Computed values

Cd<sub>3</sub>S<sub>2</sub>Se<sub>2</sub>Zn (#8) by PET-OMAD-S (machine-learned potential) => heat of formation -0.62 eV per atom
monoclinic Li2ZrO3 (C2/c) by PBEsol => heat of formation -2.83 eV per atom [experimental value: formation enthalpy -1777 kJ/mol (298.15 K, isoperibol solution calorimetry)]
GeSe<sub>6</sub>Sn<sub>2</sub> (#12), atomically thin sheet, 1-layer slab by PBE+D3(BJ) => heat of formation -0.20 eV per atom
CoGeNiSi (#11) by PBE => heat of formation -0.40 eV per atom
AlGa<sub>2</sub>In<sub>5</sub>P<sub>3</sub>Sb<sub>5</sub> (#6) by WC (remark: doubtful: it includes the strain energy of another functional's geometry) => heat of formation -0.11 eV per atom
Ni-In compound Ni<sub>2</sub>In<sub>3</sub> (#164) by LDA (remark: doubtful: it includes the strain energy of another functional's geometry) => heat of formation -0.24 eV per atom [experimental value: formation enthalpy -104 kJ/mol (at 298 K)]
BiSbSeTe<sub>2</sub> (#10), atomically thin sheet, 1-layer slab by r2SCAN (remark: doubtful: it includes the strain energy of another functional's geometry) => heat of formation -0.25 eV per atom
hafnium zirconium nitride (HfZr<sub>2</sub>N<sub>3</sub>) (#71) by PBEsol => heat of formation -1.97 eV per atom